Calculated properties

At the DFT-PBEsol level, CuCNS (P63mc) shows a cell volume per atom of 16.6 Å³ per atom. In experiments on CuCNS (Pbca), the volume is 16.53 Å³/atom (diffraction).

According to DFT (LDA), GeSiC (P3m1) (pressure: 1.5 GPa) has an electronic density of states near the Fermi level (within about 0.2 eV) of 0.180 states/eV per atom.

According to optPBE-vdW, Ti6Zn4AlCd (C2/m) has an electronic density of states near the Fermi level (within about 0.4 eV) of 1.021 states/eV per atom, a spin polarization ratio near the Fermi energy of -6.99 % and a largest local magnetic moment (spin contribution) of 0.291 Bohr magnetons.

According to DFT-PBEsol, half-Heusler TaIrGe (-1% (110) biaxial strain) has a static relative permittivity of 25.5.